Computed values

At the PBEsol level, Al3PAs2 [P63mc] (-3% uniaxial strain along [1-100]) shows a computed Eg^dir of 1.742 eV.
According to MACE-MPA-0 (machine-learned potential), PdFeOTe [P4/nmm] ([110] axis strained uniaxially by -0.5%) has an energy relative to the unstrained structure of 0.267 meV/atom and an applied uniaxial stress (σ > 0 for tension) of -0.964 GPa.
According to PET-OMat-S (machine-learned potential), CsAcSeTe [R3m] ([0001] axis strained uniaxially by -2.4%) has a lowest zone-center optical phonon frequency (negative if imaginary) of 47.42 1/cm.
According to PBEsol, c-boron nitride ([001] axis strained uniaxially by +2%) has a low-frequency dielectric constant of 7. Experimentally, unstrained BN (zincblende, F-43m) has a static permittivity of 7.1.
According to PBEsol, Ti₂RhPtIn₂ [P6̄m2] (remark: without LO-TO splitting) has a top zone-centre optical mode of 254 1/cm.
According to PET-OMat-S (machine-learned potential), YCu3Al2 [P6/mmm] (remark: without LO-TO splitting) has a top zone-centre optical mode of 344 1/cm.
At the HSE06 level, K₆OSI₂ [Fm3̄m] shows a computed Eg^dir of 2.435 eV.
According to PBEsol, AgCuIn₂S₄ [I4̄] has an enthalpy of formation of -0.5 eV per atom.
At the PET-MAD-S 1.6 (machine-learned potential) level, CdHgS2 [C2] (+2.4% biaxial strain in the (010) plane) shows a cell volume per atom of 23 Å³/atom.
At the PBEsol level, Cs₂SrMnBr₆ [P3̄m1] shows a cell volume per atom of 37 Å³/atom.
According to PET-MAD-S 1.6 (machine-learned potential), MoTiSiGe₃ [C2] (biaxially strained by -1.5% in the (010) plane) has an energy relative to the unstrained structure of 8.378 meV/atom and an average of the two in-plane principal stresses (tension taken as positive) of -6.105 GPa.
According to MACE-MPA-0 (machine-learned potential), SrMoF6 [I4/m] (remark: doubtful) has a bulk modulus B0 of 49 GPa.
At the rVV10 level, tantalum(IV) sulfide (TaS₂) [R3̄m] ([11̄00] axis strained uniaxially by -1.6%) (remark: without LO-TO splitting) shows a top zone-centre optical mode of 363 1/cm. Experiment gives unstrained TaS2 (2H, P63/mmc) a highest zone-centre phonon of 404 cm⁻¹ (single crystal, 300 K, Raman spectroscopy).
According to HSE12s, BaIrGe₂ [R3̄m] has a lowest zone-center optical phonon frequency (negative if imaginary) of -38.51 1/cm.
According to r2SCAN, Hf₂TaN [Cmmm] (same cell size and shape as Hf₂ZrN) has an electronic density of states near the Fermi level (within about 0.2 eV) of 0.451 states/eV per atom, a ħω_p (directional average) of 3.703 eV and a ρ × λ (directional average) of 17.45 10⁻¹⁶ Ω m².
At the SevenNet-l3i5 (machine-learned potential) level, MoNiAl₂ [P4/mmm] (remark: doubtful: it relaxed to a cell whose proportions differ from the given one's by over 8%) shows a lowest zone-center optical phonon frequency (negative if imaginary) of 139.1 1/cm.
According to PBEsol, CdHgC₄N₄Se₂S₂ [C2] has a low-frequency dielectric constant of 6.
At the sX-LDA level, LaCuSi [P6̄m2] shows a computed bandgap of 0.0 eV.
At the HSE12 level, montroydite (mercury(II) oxide) [Pnma] ([100]–[001] shear strain: +3.38%) shows a computed Eg^dir of 3.454 eV.
At the r2SCAN level, Cu2Sb-type manganese aluminum germanide (+2% (110) biaxial strain, out-of-plane dimension fixed) shows a net magnetization of 0.8 μB per atom. Experimentally, unstrained MnAlGe (Cu2Sb type, P4/nmm) has a saturation moment per atom of 0.567 μB (spontaneous moment).
According to HSE12s, Cs₂LiGaCl₆ [Fm3̄m] (pressure: 1 GPa) has a cell volume per atom of 25 Å³/atom.
At the OFR2 level, TlHfS₂Cl [P2₁/m] ([010] axis strained uniaxially by +1.5%) shows an energy relative to the unstrained structure of 1.449 meV/atom and an applied uniaxial stress (σ > 0 for tension) of 1.249 GPa.
At the r2SCAN+rVV10 level, PbO [Pnma] shows a computed Eg^dir of 2.294 eV. Measurements on PbO (P4/nmm) find a smallest direct gap of 2.84 eV (300 K, optical absorption).
According to PBEsol, BaCd₂AgSi [I4mm] has an enthalpy of formation of -0.3 eV per atom.
According to PBEsol, trimanganese silicide (Mn₃Si) [Pm3̄m] has a bulk modulus B0 of 235 GPa.
At the rVV10 level, TlHI2 [C2/c] shows an enthalpy of formation of -0.5 eV per atom.
At the LDA level, Y2PdCd [P4/mmm] shows an electronic density of states near the Fermi level (within about 0.2 eV) of 0.620 states/eV per atom and a ⟨vF⟩ of 4.641 10⁵ m/s.
According to r2SCAN, ZrPtSi [Pnma] has an enthalpy of formation of -1.2 eV per atom.
At the optB86b-vdW level, Li₂TlCl₃ [Immm] shows an enthalpy of formation of -1.7 eV per atom.
At the LDA level, ZnTl₂SnAs₄ [I4̄2m] shows a cell volume per atom of 27 Å³/atom.
According to HSE06, Sc2AlF9 [P-3m1] (-0.8% biaxial strain in the (0001) plane) has a cell volume per atom of 15 Å³/atom.
At the PBEsol level, CsTlY2Se4 [P-6m2] shows a lowest zone-center optical phonon frequency (negative if imaginary) of 37.44 1/cm, an average electronic part of the relative permittivity of 7.002, a direction-averaged lattice contribution to the thermal conductivity at 300 K of 1.513 W/mK, a κph(300 K) perpendicular to the c axis of 1.823 W/mK, a κph ∥ c at 300 K of 0.895 W/mK and an isotropic average of the lattice thermal conductivity tensor at 300 K in the absence of isotopic disorder of 1.519 W/mK.